BTO (BaTiO₃) [#221], using the PbTiO₃ cell parameters by LDA -> arithmetic mean of the Voigt and Reuss shear moduli 142.6 GPa, aggregate Young's modulus Y (VRH) 356.5 GPa, C11 424.2 GPa, C12 144.7 GPa, C44 144.5 GPa; vs measured: unstrained BaTiO3 (cubic, Pm-3m): Young's modulus = 120 GPa (ceramic, above Tc), C11 = 214 GPa, C12 = 140 GPa, C44 = 108 GPa (single crystal, paraelectric phase); unstrained BaTiO3 (tetragonal, P4mm): shear modulus = 67 GPa (polycrystal, 293 K, isotropic average from single-crystal data)
rubidium potassium silver oxide (Rb₃K₃Ag₂O₂) [#47] by MACE-MPA-0 (machine-learned potential) -> arithmetic mean of the Voigt and Reuss shear moduli 10.28 GPa, aggregate Young's modulus Y (VRH) 24.49 GPa, total energy with respect to the P-4m2-ordered phase -1.393 meV/atom
NaCl-type aluminum arsenide by GFN1-xTB (tight binding) -> arithmetic mean of the Voigt and Reuss shear moduli 34.93 GPa, aggregate Young's modulus Y (VRH) 92.84 GPa, C11 201.6 GPa, C12 34.82 GPa, C44 17.73 GPa, VRH Poisson's ratio 0.329; vs measured: AlAs (F-43m): shear modulus = 42.4 GPa, Young's modulus = 116 GPa, Poisson's ratio = 0.27
yttrium niobate (YNbO₄) [#65] by PET-OMat-S (machine-learned potential) -> arithmetic mean of the Voigt and Reuss shear moduli 70.52 GPa, aggregate Young's modulus Y (VRH) 185.2 GPa
indium gallium aluminum selenide (In₂GaAlSe₆) [#187] by SevenNet-0+D3(BJ) (machine-learned potential) -> arithmetic mean of the Voigt and Reuss shear moduli 7.08 GPa, aggregate Young's modulus Y (VRH) 20.45 GPa, C11 70.04 GPa, C12 68.93 GPa, C13 45.30 GPa, C33 94.86 GPa
NbWMo2 [Fm-3m] by PET-OMat-S (machine-learned potential) -> arithmetic mean of the Voigt and Reuss shear moduli 102.5 GPa, aggregate Young's modulus Y (VRH) 269.9 GPa, C11 419.5 GPa, C12 157.4 GPa, C44 86.95 GPa, VRH Poisson's ratio 0.316
hawleyite (cadmium sulphide) by Stillinger-Weber (force field) -> arithmetic mean of the Voigt and Reuss shear moduli 41.66 GPa, aggregate Young's modulus Y (VRH) 101.8 GPa, C11 108.0 GPa, C12 37.56 GPa, C44 46.58 GPa, VRH Poisson's ratio 0.222; vs measured: CdS (P63mc): Young's modulus = 45 GPa, Poisson's ratio = 0.38; CdS (hexagonal, P63mc): shear modulus = 15 GPa (polycrystal, 293 K)
Ba2SrPb3O9 [Pm] by MACE-MPA-0 (machine-learned potential) -> arithmetic mean of the Voigt and Reuss shear moduli 22.26 GPa, aggregate Young's modulus Y (VRH) 61.74 GPa, VRH Poisson's ratio 0.387, aggregate compressional wave velocity VP 3.970 km/s, polycrystalline transverse sound velocity 1.705 km/s, θD^el 226.2 K
WNb₄C₂N₃ [#187] by MACE-MPA-0 (machine-learned potential) -> arithmetic mean of the Voigt and Reuss shear moduli 156.5 GPa, aggregate Young's modulus Y (VRH) 414.4 GPa, C11 643.0 GPa, C12 279.1 GPa, C13 247.2 GPa, C33 696.0 GPa
GeWO₅ [#38] by PET-OMat-S (machine-learned potential) -> arithmetic mean of the Voigt and Reuss shear moduli 78.39 GPa, aggregate Young's modulus Y (VRH) 203.1 GPa, maximum zone-centre vibrational frequency of the computational cell 914.1 1/cm, VRH Poisson's ratio 0.295, aggregate compressional wave velocity VP 6.636 km/s, polycrystalline transverse sound velocity 3.575 km/s
MnFe₄Pt₂Ni₃ intermetallic [#99] by PET-OMat-S (machine-learned potential) -> arithmetic mean of the Voigt and Reuss shear moduli 87.80 GPa, aggregate Young's modulus Y (VRH) 227.0 GPa, C11 321.3 GPa, C12 53.02 GPa, C13 157.0 GPa, C33 278.5 GPa
ruthenium iridium silicide (RuIrSi₄) [#166] by PET-OMat-S (machine-learned potential) -> arithmetic mean of the Voigt and Reuss shear moduli 46.93 GPa, aggregate Young's modulus Y (VRH) 129.2 GPa, C11 241.8 GPa, C12 138.7 GPa, C13 136.6 GPa, C33 255.3 GPa
Ga₃As₂Sb [#156] by r2SCAN -> arithmetic mean of the Voigt and Reuss shear moduli 40.36 GPa, aggregate Young's modulus Y (VRH) 100.2 GPa, C11 123.4 GPa, C12 39.31 GPa, C13 30.43 GPa, C33 135.3 GPa
SnSiGe2O8 [C2/m], C2/m order with 33% unlike pairs by MACE-MPA-0 (machine-learned potential) -> arithmetic mean of the Voigt and Reuss shear moduli 123.7 GPa, aggregate Young's modulus Y (VRH) 309.8 GPa, maximum zone-centre vibrational frequency of the computational cell 842.5 1/cm, total energy with respect to the P-1-ordered phase 19.36 meV/atom, VRH Poisson's ratio 0.252, aggregate compressional wave velocity VP 8.017 km/s
barium zirconium titanium oxide (Ba₂ZrTiO₆) [#123] by SevenNet-l3i5 (machine-learned potential) -> arithmetic mean of the Voigt and Reuss shear moduli 92.43 GPa, aggregate Young's modulus Y (VRH) 231.3 GPa, C11 280.6 GPa, C12 95.63 GPa, C13 91.33 GPa, C33 278.3 GPa
cadmium mercury cobalt oxide (CdHgCo₄O₈) [#216] by CHGNet 0.3.0 (machine-learned potential) -> arithmetic mean of the Voigt and Reuss shear moduli 17.43 GPa, aggregate Young's modulus Y (VRH) 48.56 GPa, C11 88.66 GPa, C12 69.37 GPa, C44 25.87 GPa, VRH Poisson's ratio 0.393
Au₃NiSn₄ intermetallic [#164] by MACE-MPA-0 (machine-learned potential) -> arithmetic mean of the Voigt and Reuss shear moduli 22.32 GPa, aggregate Young's modulus Y (VRH) 61.19 GPa, C11 104.4 GPa, C12 71.17 GPa, C13 58.38 GPa, C33 124.6 GPa
GaInPSb [#25], using the InGaAsSb cell parameters by MACE-MPA-0 (machine-learned potential) -> arithmetic mean of the Voigt and Reuss shear moduli 23.70 GPa, aggregate Young's modulus Y (VRH) 59.38 GPa, VRH Poisson's ratio 0.253, aggregate compressional wave velocity VP 3.904 km/s, polycrystalline transverse sound velocity 2.246 km/s, θD^el 239.5 K
strontium ruthenium lead oxide (Sr₂RuPbO₆) [#123] by MACE-MPA-0 (machine-learned potential) -> arithmetic mean of the Voigt and Reuss shear moduli 59.89 GPa, aggregate Young's modulus Y (VRH) 154.2 GPa, C11 227.9 GPa, C12 70.39 GPa, C13 69.67 GPa, C33 210.2 GPa
rock-salt InN [Fm-3m] by SevenNet-l3i5 (machine-learned potential) -> arithmetic mean of the Voigt and Reuss shear moduli 84.75 GPa, aggregate Young's modulus Y (VRH) 214.9 GPa, C11 254.4 GPa, C12 104.4 GPa, C44 91.98 GPa, VRH Poisson's ratio 0.268
gallium(III) phosphide (GaP) by r2SCAN -> arithmetic mean of the Voigt and Reuss shear moduli 59.25 GPa, aggregate Young's modulus Y (VRH) 145.2 GPa, C11 143.0 GPa, C12 60.46 GPa, C44 75.50 GPa; vs measured: shear modulus = 55.3 GPa (isotropic average of measured elastic constants), Young's modulus = 142 GPa, C11 = 140.5 GPa (298 K), C12 = 62.53 GPa (zincblende, single crystal, 300 K, n-type, 1-8e16 cm-3), C44 = 70.33 GPa (single crystal, 300 K)
omeiite (OsAs2) [Pnnm] by PBE -> arithmetic mean of the Voigt and Reuss shear moduli 119.8 GPa, aggregate Young's modulus Y (VRH) 289.6 GPa
WSiC2 [P3m1] by PET-MAD-S 1.6 (machine-learned potential) -> arithmetic mean of the Voigt and Reuss shear moduli 82.11 GPa, aggregate Young's modulus Y (VRH) 220.7 GPa, C11 367.6 GPa, C12 153.1 GPa, C13 145.4 GPa, C33 523.3 GPa
hafnium cobalt nickel silicide (HfCo₂NiSi₄) [#6] by PET-OMat-S (machine-learned potential) -> arithmetic mean of the Voigt and Reuss shear moduli 54.61 GPa, aggregate Young's modulus Y (VRH) 146.9 GPa, VRH Poisson's ratio 0.345, aggregate compressional wave velocity VP 5.599 km/s, polycrystalline transverse sound velocity 2.721 km/s, θD^el 385.6 K